Simulation summary

* double perovskite NiMoBa2O6: r2SCAN (remark: not the ground state) largest spin moment on one atom 1.704 μB [lab value: ordered moment = 2.04 μB (for Ni, by neutron diffraction, on a powder)]
* L12 Pd3Fe, Si_Pd defect, 1 in every 24 substituted: PBEsol largest spin moment on one atom 3.316 μB
* tetragonal UCs2I5Br (space group I4mm): rMS-RPBEl largest spin moment on one atom 2.103 μB
* monoclinic NbCrSr2O6 (space group C2/m): PBEsol (remark: not the ground state) largest spin moment on one atom 2.342 μB
* orthorhombic NaCuF3 (sodium trifluorocuprate) (space group Pnma), (001) facet, 5.4 Å thick: r2SCAN largest spin moment on one atom 0.771 μB
* NiAlS2 (space group I-42d), (110) surface, 3.7 Å film: HSEsol largest spin moment on one atom 0.899 μB
* tetragonal MnCs2F2Cl4 (space group I4/mmm), (100) facet, 6.9 Å thick: PBEsol largest spin moment on one atom 2.514 μB
* hexagonal PuLa3Br12 (space group P-6): PBEsol largest spin moment on one atom 5.021 μB, energy of mixing from PuBr3 and LaBr3 in the P63/m structure 7.700 meV/atom
* ReO2F3 (space group P21/c), Cl substituting for O (site 2 of 2), 1 in 16: HSE06 (remark: doubtful: the result may have an error that comes from the set-up or the analysis) largest spin moment on one atom 0.438 μB
* Ba3CrO5 (space group I4/mcm): PBEsol+U largest spin moment on one atom 1.933 μB
* monoclinic Fe4Bi3LaO12 (space group Pm): SOGGA (remark: doubtful: the moment doesn't fit the electron count, so bands are partly filled on this k-mesh) largest spin moment on one atom 3.408 μB
* cubic CrKCs2Br6 (space group Fm-3m): HSE12 largest spin moment on one atom 3.037 μB